Simulation summary

According to r2SCAN, Ti5MoN6 (space group C2/m) (-1.2% uniaxial strain along [001]) has a calculated band gap E_g of 0.00 eV.
According to HSE06@PBE, Ge2BiSb3Te8 (space group Cm) (remark: doubtful: the step to a band edge, which was taken from another method's bands, may not hold here) has a calculated band gap E_g of 0.38 eV.
At the HSE06 level, ZnIn6SiN8 (space group Pm) shows a calculated band gap E_g of 1.12 eV.
According to LDA, Ba2MnMoO6 (space group I4/mmm) (remark: not the ground state) has a calculated band gap E_g of 0.00 eV.
At the PBE level, a sheet of Al2S2Se shows a calculated band gap E_g of 0.56 eV.
According to PBE+D3(BJ), Rb2FBr (space group P4/mbm) (at a pressure of 4 GPa) has a calculated band gap E_g of 4.45 eV.
At the PBE level, ZrTiSe4 (space group P-4m2) (remark: doubtful: so small a gap may close between the k-points) shows a calculated band gap E_g of 0.04 eV.
Experimentally, InN (P63mc) has a band gap of 0.7 eV (approximate). At the LAK level, B1 InN shows a calculated band gap E_g of 0.55 eV.
At the vdW-DF-C09 level, Mn3CuAu2Sn2 (space group Amm2) (uniaxially strained by +1% along [100]) shows a calculated band gap E_g of 0.00 eV.
According to HSE06, Au2BiScO4 (space group P-3m1) (-0.75% (0001) biaxial strain) has a calculated band gap E_g of 2.28 eV.
At the PBEsol level, Pt6Au5Zn (space group P-6m2) shows a calculated band gap E_g of 0.00 eV.
According to HSE06@PBE, Li2TaNbO6 (space group R-3) (+3% biaxial strain in the (0001) plane) has a calculated band gap E_g of 4.60 eV.
At the PBEsol level, CoNiSi4 (space group R-3m) (+1% biaxial strain parallel to (10-10), zero out-of-plane strain) shows a calculated band gap E_g of 0.00 eV.
As measured, unstrained SrRuO3 (Pnma) has a band gap of 0 eV (a metal, no gap). At the WC level, tetragonal perovskite SrRuO3 (space group I4/mcm) (uniaxially strained by +3.6% along [100]) shows a calculated band gap E_g of 0.00 eV.
According to PBEsol, SrFe2P4O14 (space group P-1) (remark: not the ground state) has a calculated band gap E_g of 0.44 eV.
Measurements on Si0.5Ge0.5 (alloy, amorphous) find an optical gap of 1.45 eV (film, hydrogenated a-Si,Ge:H, about 50 at.% Ge, glow discharge, Tauc plot). At the HSEsol level, zinc-blende SiGe (space group F-43m) shows a calculated band gap E_g of 1.05 eV.
According to PBE, Ba2TiSnO6 (space group Fm-3m) has a calculated band gap E_g of 2.65 eV.
At the PBEsol level, HfMoNbN3 (space group Imm2) shows a calculated band gap E_g of 0.00 eV.
At the PBE level, ZrSiC2 (space group R3m) shows a calculated band gap E_g of 0.99 eV.
At the PBE level, Sc2GaN3 (space group P-3m1) (-1.5% (0001) biaxial strain) shows a calculated band gap E_g of 0.82 eV.
According to HSE06, Na2Se (space group P6_3/mmc) has a calculated band gap E_g of 1.96 eV.
Experimentally, GeS (Pnma) has a band gap of 1.8 eV (300 K). At the GW (G0W0@PBE) level, orthorhombic GeS (space group Pnma) shows a calculated band gap E_g of 1.47 eV.
At the PBEsol level, cubic CdO2 (space group Pa-3) shows a calculated band gap E_g of 1.25 eV.
According to GW (G0W0@PBE), ScAl3N4 (space group Pm-3m) (at a pressure of 8 GPa) has a calculated band gap E_g of 3.52 eV.